Computed values

A 2D sheet of molybdenum ditelluride was studied in HSE06, where its calculated minimum direct band gap equals 1.571 eV.
Sn2Sc2SeTe4 (Cm) was studied in PBE0, where its calculated minimum direct band gap equals 1.888 eV.
zinc silicon nitride (P3m1, no. 156) (-1% strain applied along the [0001] axis) was studied in GW (G0W0@PBE), where its calculated minimum direct band gap equals 1.776 eV.
GeSi5N8 (R-3m, no. 166) (at 12 gigapascals) was studied in r2SCAN, where its calculated minimum direct band gap equals 3.176 eV.
h-boron nitride (P63/mmc, no. 194) (+2.4% [11-20] uniaxial strain, lateral dimensions fixed) was studied in B3LYP, where its calculated minimum direct band gap equals 5.092 eV. Experimentally, BN (hexagonal (h-BN), P63/mmc) has a smallest direct gap of 6.45 eV (film, doped, 300 K, photocurrent excitation spectroscopy).
strontium titanate (P4mm, no. 99) was studied in r2SCANh, where its calculated minimum direct band gap equals 3.500 eV. Experimentally, SrTiO3 (cubic perovskite) has a smallest direct gap of 3.75 eV (Γ-Γ).
TiHf2S4Se2 (P-3m1, no. 164) was studied in HSEsol, where its calculated minimum direct band gap equals 0.661 eV.
MgZnSn2O6 (R3, no. 146) (+1.5% biaxial strain parallel to (0001), zero out-of-plane strain) was studied in PBE0@PBE, where its calculated minimum direct band gap equals 4.434 eV.
Within AM05, corundum-type indium oxide is found to have a calculated minimum direct band gap of 1.061 eV. In the lab, In2O3 (cubic, Ia-3) shows a band gap of 2.8 eV (direct).
Within HSE06@PBE, Ga5AlP6 (Cm, no. 8) (sheared by +0.75% between the [001] and [010] axes) is found to have a calculated minimum direct band gap of 2.401 eV.
BaPb2As2O8 (P1, no. 1) (under biaxial strain of -2% in the (010) plane) was studied in GLLB-SC, where its calculated minimum direct band gap equals 5.836 eV.
ZrTiO4 (P-4m2) (at 6 GPa) was studied in RPBE, where its calculated minimum direct band gap equals 2.486 eV. Measurements on ZrTiO4 (alloy, Pbcn) at ambient pressure find a band gap of 3.65 eV (diffuse reflectance at room temperature).
Cd4S2TeSe (P-4m2, no. 115) was studied in PBEsol, where its calculated minimum direct band gap equals 0.383 eV.
Within HSE06@PBE, MgCd2S3 (P63mc, no. 186) (under biaxial strain of +1% in the (10-10) plane) is found to have a calculated minimum direct band gap of 2.481 eV.
K4InTaCl12 (R-3m, no. 166) (+3% biaxial strain parallel to (0001), zero out-of-plane strain) was studied in HSE06@PBE, where its calculated minimum direct band gap equals 3.456 eV.
Within PBEsol, Mg2CdZnO4 (P3m1, no. 156) (+3.6% biaxial strain parallel to (11-20), zero out-of-plane strain) is found to have a calculated minimum direct band gap of 0.648 eV.
α-potassium borohydride (F-43m, no. 216) (-1% strain applied along the [110] axis) was studied in WC, where its calculated minimum direct band gap equals 6.225 eV.
zinc-blende cadmium selenide (F-43m, no. 216) was studied in GW (G0W0@PBE), where its calculated minimum direct band gap equals 1.215 eV. Experiment gives it a band gap of 1.7 eV (sphalerite, 300 K, direct).
Within r2SCAN+D4, Mg3Zn5O8 (Pm, no. 6) (sheared by +2.25% between the [001] and [010] axes) is found to have a calculated minimum direct band gap of 1.984 eV.
AlBNP (P-6m2, no. 187) was studied in PBE+D3, where its calculated minimum direct band gap equals 0.583 eV.
Within PBE0@PBE, hafnium germanate (Cmmm, no. 65) is found to have a calculated minimum direct band gap of 3.974 eV.
magnesium arsenide (Pn-3m, no. 224) was studied in HSE06@PBE, where its calculated minimum direct band gap equals 1.503 eV. Measurements on Mg3As2 (cubic, Ia-3) find a band gap of 2.6 eV.
Within GW (G0W0@PBE), rhombohedral KNbO3 (R3m) (at 6 GPa) is found to have a calculated minimum direct band gap of 3.925 eV.
Cs5ClBr4 (I4/m, no. 87) (sheared by +4.5% between the [100] and [001] axes) was studied in LDA, where its calculated minimum direct band gap equals 4.098 eV.
Within LDA, K2S2O4ClF (Pm, no. 6) (-2% strain applied along the [100] axis) is found to have a calculated minimum direct band gap of 1.690 eV.
Ca2HfZrS6 (R3) (at 4 GPa) was studied in mBJ, where its calculated minimum direct band gap equals 2.261 eV.
Zr3Hf2O10 (C2/m, no. 12) was studied in SCAN, where its calculated minimum direct band gap equals 4.243 eV.
Within PBEsol, InGa4YN6 (P3m1, no. 156) (under biaxial strain of -1.5% in the (0001) plane) is found to have a calculated minimum direct band gap of 0.736 eV.
Within HSE06@PBE, YInGa2O6 (R32, no. 155) is found to have a calculated minimum direct band gap of 3.539 eV.
Cd3TeS2 (Cmc21, no. 36) (+3.6% strain applied along the [100] axis) was studied in MS2, where its calculated minimum direct band gap equals 1.186 eV.
PbHgTe2 (R3m, no. 160) (under biaxial strain of +2.4% in the (0001) plane) was studied in HSE06@PBE, where its calculated minimum direct band gap equals 1.012 eV.
Within PBEsol, CuPt-ordered InAlP2 (R3m) (-3.6% biaxial strain in the (0001) plane, other dimensions held) is found to have a calculated minimum direct band gap of 1.727 eV. In experiments on Al0.5In0.5P (alloy, F-43m), the smallest direct gap is 2.61 eV (film, 6e+17 carriers per cm³, p-type cladding layer in laser structure, photoreflectance).